First-principles data

cubic perovskite SrNbO3 (space group Pm-3m), +0.5% biaxial strain in the (001) plane by WC => computed band-gap energy 0.00 eV
InS, sheet, -0.75% biaxial strain in its plane by PBE0@PBE => electron affinity χ 3.74 eV
Bi2InSb3Se9, sheet by r²SCAN+rVV10 (remark: doubtful) => ionization potential (IP) 5.59 eV
Zn2SeTe (space group Pm) by PET-OMat-S+D3(BJ) (machine-learned potential) => lowest zone-center optical phonon frequency (negative if imaginary) 36.38 1/cm
titanium molybdenum nitride (TiMoN2) (space group P-6), -1% uniaxial strain along [11-20] by MS2 (remark: doubtful) => electronic density of states near the Fermi level (within about 0.4 eV) 0.202 states/eV per atom
Ag2CuSn (space group P21/m), -0.5% uniaxial strain along [001] by GGA-PBEsol => lattice parameter a 4.892 Å, cell length b 4.585 Å, c-axis lattice parameter 5.981 Å, volumetric mass density 9.853 g cm⁻³, ⟨d_NN⟩ 2.743 Å, smallest first-neighbour distance of copper 2.703 Å
barium zirconium tin oxide (Ba2ZrSnO6) (space group P4/mmm), +3.6% biaxial strain in the (110) plane, other dimensions held by LAK => E(ε) − E(0) 38.79 meV per atom, mean in-plane stress (negative in compression) 11.12 GPa
lead barium zirconium oxide (PbBaZr2O6) (space group P4/mmm), +2% uniaxial strain along [100], other dimensions held by GGA-PBEsol => E(ε) − E(0) 5.024 meV per atom, uniaxial normal stress (compression negative) 5.771 GPa
ordered GaP0.5As0.5 (space group P3m1), +3% biaxial strain in the (0001) plane, other dimensions held by PBE0@PBE => computed smallest valence-to-conduction band gap at the same k-point 1.841 eV; vs expt.: GaP0.5As0.5 (alloy, F-43m): smallest direct gap = 2.04 eV (polycrystal, 1e+17 carriers per cm³, 300 K, electroreflectance)
intermetallic RhCo (space group P-6m2), -2% biaxial strain in the (0001) plane by DFT-LDA => electronic density of states near the Fermi level (within about 0.2 eV) 1.532 states/eV per atom, average Fermi velocity 2.969 10⁵ m/s, spin polarization ratio near the Fermi energy 18.01 %, max. atomic spin moment m_s 1.460 μ_B
ordered AlP0.75As0.25 (space group Amm2), -3.6% biaxial strain in the (001) plane, other dimensions held by PBE0@PBE => computed smallest valence-to-conduction band gap at the same k-point 2.648 eV
lanthanum neodymium hydride (LaNdH6) (space group R-3m), -3% uniaxial strain along [11-20] by PET-OMat-S (machine-learned potential) => E(ε) − E(0) 1.210 meV per atom, uniaxial normal stress (compression negative) -1.663 GPa
InGaAlP3 (space group P3m1) by GGA-PBE => conduction-band effective mass 0.11 m_0
zinc-blende CdS by GGA-PBE => average volume per atom 25.9 Å3/atom; vs expt.: volume = 24.81 Å³/atom (diffraction)
beta-cristobalite SiO2 (space group Fd-3m) by Tersoff (force field) (remark: without LO-TO splitting) => top zone-centre optical mode 1238 1/cm; vs expt.: SiO2 (rutile (stishovite), P42/mnm): highest zone-centre phonon = 967 cm⁻¹ (Raman scattering)
tin strontium tantalum oxide (SnSrTa2O6) (space group P4/mmm) by GGA-PBEsol => average volume per atom 13.0 Å3/atom
L10 PdPt by DFT-LDA => computed band-gap energy 0.00 eV
3C-AlN by GGA-PBEsol => shear modulus (VRH average) 116.9 GPa, modulus of elasticity (Hill average) 291.5 GPa, C11 276.2 GPa, C12 150.2 GPa, C44 176.5 GPa; vs expt.: AlN (P63mc): shear modulus = 131 GPa; AlN (hexagonal, P63mc): Young's modulus = 310 GPa
ordered Sc0.8Al0.1In0.1N (space group P-1) by HSE => computed smallest valence-to-conduction band gap at the same k-point 2.169 eV
NiAs-type PtBi by SevenNet-0 (machine-learned potential) => average volume per atom 23.7 Å3/atom; vs expt.: volume = 22.13 Å³/atom (diffraction)
HfZrCN (space group P21/m) by GGA-PBE => electronic density of states near the Fermi level (within about 0.2 eV) 0.252 states/eV per atom
Mo6IrPt (space group Pm-3), +3.38% shear strain between [110] and [001] by GGA-PBE => electronic density of states near the Fermi level (within about 0.2 eV) 1.254 states/eV per atom, E(ε) − E(0) 2.777 meV per atom, shearing stress 1.737 GPa
ordered AlAs0.5Sb0.5 (space group R3m) by PBE0 => computed smallest valence-to-conduction band gap at the same k-point 1.721 eV
MgAg2SiSe4 (space group I-4), on the lattice of MgAg2SiS4 by DFT-LDA => orientationally averaged effective hole mass (harmonic average) 0.459 m_0